DFT results

| compound | space group | case | functional | remark | result | lab value |
|---|---|---|---|---|---|---|
| Cd4Hg2SeTe5 | Cm | - | MACE-MPA-0 (machine-learned potential) | - | cell volume per atom 35.7 Å³/atom | - |
| PbSnSTe | P2_1/m | - | rMS-RPBEl | doubtful: it includes the strain energy of another functional's geometry | E_f -0.30 eV per atom | - |
| Ag2CuSiTe4 | I-42m | - | MS2 | doubtful: it includes the strain energy of another functional's geometry | E_f 0.00 eV per atom | - |
| C6H6BFO2 | P21/c | +1% biaxial strain in the (010) plane | HSE06+D3 | - | cell volume per atom 9.8 Å³/atom | unstrained C6H6BFO2 (P21/c): volume 10.13 Å³/atom (294 K, diffraction) |